First-principles data

- 2H-tungsten ditelluride, 2D form, N = 3 layers: rVV10 cleavage energy 0.47 J m⁻²
- ordered In<sub>0.25</sub>Ga<sub>0.25</sub>Al<sub>0.5</sub>N (Cm), neutral Al antisite on the Ga site (Al<sub>Ga</sub>), 32-atom cell, chemical potentials of the pure elements: optB88-vdW (remark: doubtful: it includes the strain energy of another functional's geometry) formation energy E$_f$ -2.43 eV
- RuCuAl$_4$ (R$\bar{3}$m): PBEsol cell volume per atom 16.3 Å3/atom
- WNi4 (I4/m): PBE cell volume per atom 11.7 Å3/atom; vs lab value: volume 11.67 Å³/atom (diffraction)
- Hg$_2$SSe (P3m1), (11$\bar{2}$0)-oriented surface, 8.5 Å slab: PBEsol computed E$_{gap}$ 0.86 eV
- Zn$_6$S$_2$Se$_3$Te (Pm): PBEsol cell volume per atom 22.2 Å3/atom
- Bi$_2$Pd (I4/mmm), $\mathrm{Sn_{Bi}}$ defect, biaxial ε$_∥$ = -1.2% on (001), doping level 1/18: PBE+D3(BJ) energy of substitution -0.21 eV
- Hf$_2$TiSnO$_8$ (Immm), neutral $\mathrm{V_{O}}$ defect (next to 1 Hf, 1 Sn and 1 Ti), supercell size: 24 atoms: PBEsol avg. 1NN radial relaxation around the defect (+ outward, − inward) -0.028 Å, largest displacement of a host atom 0.783 Å
- Zn$_2$CdHg$_3$Te$_6$ (Cm), (0 1 0)-oriented surface, 6.7 Å slab: r2SCAN surface energy γ 0.18 J m⁻²
- MoCrC$_2$ (P$\bar{3}$m1), (10$\bar{1}$0)-oriented surface, 9.7 Å slab: revPBE (remark: doubtful: it includes the strain energy of another functional's geometry) surface energy γ 1.97 J m⁻²
- A15 tungsten: PBEsol a-axis lattice constant 5.036 Å, D$_{calc}$ 19.12 g/cm^3, mean nearest-neighbor separation 2.592 Å, minimum atomic pair distance r$_{min}$ 2.518 Å; vs lab value: a = 5.048 Å (A15, 293 K), density 19 g/cm³ (β-W (A15), X-ray density from lattice constant)
- RuFeBr$_6$ (R3), 2D form, number of layers: 1: rev-vdW-DF2 (remark: doubtful) near-Fermi-level density of states (DOS, window half-width ≈ 0.2 eV) 1.298 states/eV per atom, near-E$_F$ spin polarization 18.25 %, largest atomic spin magnetic moment 3.565 μ_B
- zirconia (P4$_2$/nmc), (1 0 0)-oriented surface, 9.0 Å slab: HSE06@PBE computed direct gap E$_g$,dir 4.965 eV; vs lab value: ZrO2 (tetragonal, P42/nmc): smallest direct gap 5.87 eV (film, nanostructure, 5 nm layers in Al2O3 nanolaminate, Al2O3 absorption subtracted, optical transmission and reflection)
- Mo$_5$Se$_7$Te$_3$ (Cm), 2D form, number of layers: 1: HSE06@PBE computed direct gap E$_g$,dir 1.953 eV
- SnSiO$_4$ (P2): PBE E$_{form}$ -1.98 eV per atom
- Sr$_2$Pd$_2$In (P$\bar{1}$), $\mathrm{Hg_{In}}$ defect, on 1 of 6 sublattice sites: r2SCAN a-axis lattice constant 6.037 Å, length of lattice vector b 6.044 Å, cell parameter along the c axis 8.343 Å, ⟨d⟩ from the doped site to its 4 NNs 2.851 Å, relative change in volume per atom -0.365 %